First-principles data

According to HSE, Ta3O6N (Cm, no. 8) has a calculated direct band gap of 3.74 eV.
At the r2SCAN+rVV10 level, 8H-ZnS shows a ρ of 4.18 g/cm³, an E_hull (compound itself excluded from the hull) of -570 meV atom⁻¹ and a crystal binding energy relative to isolated atoms of 3.35 eV atom⁻¹. Measurements on ZnS (phase not stated) find a cohesive energy of 3.16 eV per atom. Measurements on ZnS (wurtzite 2H, P63mc) find a density of 4.09 g/cm³ (X-ray density).
At the r²SCAN level, CaCd2O3 (P-3m1) shows a ρ of 6.55 g/cm³, an E_hull (compound itself excluded from the hull) of 5 meV atom⁻¹ and a crystal binding energy relative to isolated atoms of 4.03 eV atom⁻¹.
At the r2SCAN+rVV10 level, NiVTe2 (Pmna) shows an atomic volume of 21.9 A^3/atom.
According to r²SCAN, Sr6MnO8 (Fm-3m, no. 225) has a shear modulus of elasticity of 60 GPa and an elastic modulus of 149 GPa.
According to LDA, Au2HfIn (Fm-3m) has an atomic volume of 18.2 A^3/atom. When it is measured, the volume is 17.28 Å³/atom (diffraction).
According to HSE, ScTaO4 (Cmc21, no. 36) has a calculated bandgap energy of 5.21 eV.
According to r²SCAN, Ni21Sn2B6 (Fm-3m) has a ΔEf of -0.26 eV atom⁻¹.